Formula  Space group  System  Method  Remark  Result  expt.
cubic CuLi  Pm-3m, #221  -  HSE06  -  density of states N(E) averaged over approximately E<sub>F</sub> ± 0.2 eV 0.256 states/eV per atom  -
tetragonal Hf<sub>2</sub>SnSb<sub>3</sub>  P-4m2, #115  ε<sub>biax</sub> = +1.5% in the (100) plane  PBEsol  -  density of states N(E) averaged over approximately E<sub>F</sub> ± 0.2 eV 0.356 states/eV per atom; E<sub>strained</sub> − E<sub>unstrained</sub> 5.354 meV/atom; mean in-plane stress (negative in compression) 2.400 GPa  -
tetragonal Ta<sub>5</sub>Re  P4/mmm, #123  -  WC  -  density of states N(E) averaged over approximately E<sub>F</sub> ± 0.2 eV 0.842 states/eV per atom  -
tetragonal MnAg<sub>2</sub>AuS<sub>4</sub>  I-42m, #121  ε<sub>biax</sub> = +0.5% in the (001) plane  SCAN+rVV10  -  density of states N(E) averaged over approximately E<sub>F</sub> ± 0.2 eV 0.485 states/eV per atom; spin polarization near the Fermi level 50.06 %; largest on-site spin moment 3.161 μ_B  -
ZrVSb  I4/mmm  -  MS1  -  density of states N(E) averaged over approximately E<sub>F</sub> ± 0.2 eV 0.584 states/eV per atom  -
CrSnO2  P63/mmc  -  LDA  doubtful: the average over energy may be far from the value at the Fermi level itself, and can even change the other way  density of states N(E) averaged over approximately E<sub>F</sub> ± 0.2 eV 0.139 states/eV per atom; spin polarization near the Fermi level 27.93 %  -
cubic TiNiCuAl  F-43m, #216  -  r2SCAN+rVV10  -  density of states N(E) averaged over approximately E<sub>F</sub> ± 0.2 eV 0.477 states/eV per atom; mean magnitude of the group velocity on the Fermi surface 3.313 10⁵ m/s  -
L12 Mn<sub>3</sub>Pt  Pm-3m, #221  -  WC  -  density of states N(E) averaged over approximately E<sub>F</sub> ± 0.2 eV 1.366 states/eV per atom; mean magnitude of the group velocity on the Fermi surface 2.398 10⁵ m/s; spin polarization near the Fermi level -35.87 %; largest on-site spin moment 3.581 μ_B  ordered moment = 3 μB (for Mn, 77 K, neutron powder diffraction)
tetragonal MgMoNi2C  P4/mmm  on the lattice of MgFeNi2C  r²SCAN  -  density of states N(E) averaged over approximately E<sub>F</sub> ± 0.2 eV 0.586 states/eV per atom; spin polarization near the Fermi level -58.23 %; largest on-site spin moment 0.407 μ_B  -
RuO2  P42/mnm  -1.5% biaxial strain in the (110) plane  r²SCAN  -  density of states N(E) averaged over approximately E<sub>F</sub> ± 0.2 eV 0.513 states/eV per atom; E<sub>strained</sub> − E<sub>unstrained</sub> 10.69 meV/atom; mean in-plane stress (negative in compression) -11.34 GPa  -
orthorhombic Ca<sub>2</sub>RhNiZn  Imm2, #44  9 GPa  HSE06  -  density of states N(E) averaged over approximately E<sub>F</sub> ± 0.2 eV 0.297 states/eV per atom  -
rhombohedral Zr<sub>4</sub>N<sub>3</sub>  R-3m, #166  constrained to the Ti<sub>4</sub>N<sub>3</sub> lattice  SOGGA  -  density of states N(E) averaged over approximately E<sub>F</sub> ± 0.2 eV 0.424 states/eV per atom  -
orthorhombic In<sub>4</sub>GaAsBi<sub>4</sub>  Imm2, #44  constrained to the In<sub>4</sub>GaAsSb<sub>4</sub> lattice  r²SCAN  -  density of states N(E) averaged over approximately E<sub>F</sub> ± 0.2 eV 0.035 states/eV per atom  -
Ni3ZnC  Pm-3m  +0.8% biaxial strain in the (001) plane  HSE06  -  density of states N(E) averaged over approximately E<sub>F</sub> ± 0.2 eV 0.595 states/eV per atom; E<sub>strained</sub> − E<sub>unstrained</sub> 1.649 meV/atom; mean in-plane stress (negative in compression) 2.943 GPa  -
tetragonal MnAlPb  I4mm, #107  -  HISS  doubtful: it relaxed to a cell whose proportions differ from the given one's by over 8%  density of states N(E) averaged over approximately E<sub>F</sub> ± 0.2 eV 0.358 states/eV per atom; spin polarization near the Fermi level 4.04 %; largest on-site spin moment 4.438 μ_B  -
TiWGe2Si2  F222  -  BEEF-vdW  -  density of states N(E) averaged over approximately E<sub>F</sub> ± 0.2 eV 0.428 states/eV per atom  -